DFT results

Ba3SiO (Imma) (at 6 GPa) was studied in MACE-MPA-0+D3(BJ) (machine-learned potential), where its volume per atom equals 27.2 Å^3/atom. Within r2SCAN, rhombohedral CsLaTl$_{2}$I$_{6}$ (#146) is found to have a ΔE$_{f}$ of -1.50 eV per atom. Ca2Nb2O7 (Cmc21) was studied in LDA (remark: doubtful: it includes the strain energy of another functional's geometry), where its ΔE$_{f}$ equals -3.21 eV per atom. Experimentally, Ca2Nb2O7 (P21) has a formation enthalpy of -3346 kJ/mol (298.15 K). rhombohedral Pt$_{2}$NiAl$_{3}$ (#160) (-0.5% (11$\bar{2}$0) biaxial strain) was studied in PBEsol+DMFT, where its largest long-lived d-shell local moment in the paramagnetic state equals 0.144 μB, its largest instantaneous d-electron local moment equals 1.032 μB and its ratio of the quasiparticle effective mass to the band mass equals 1.296.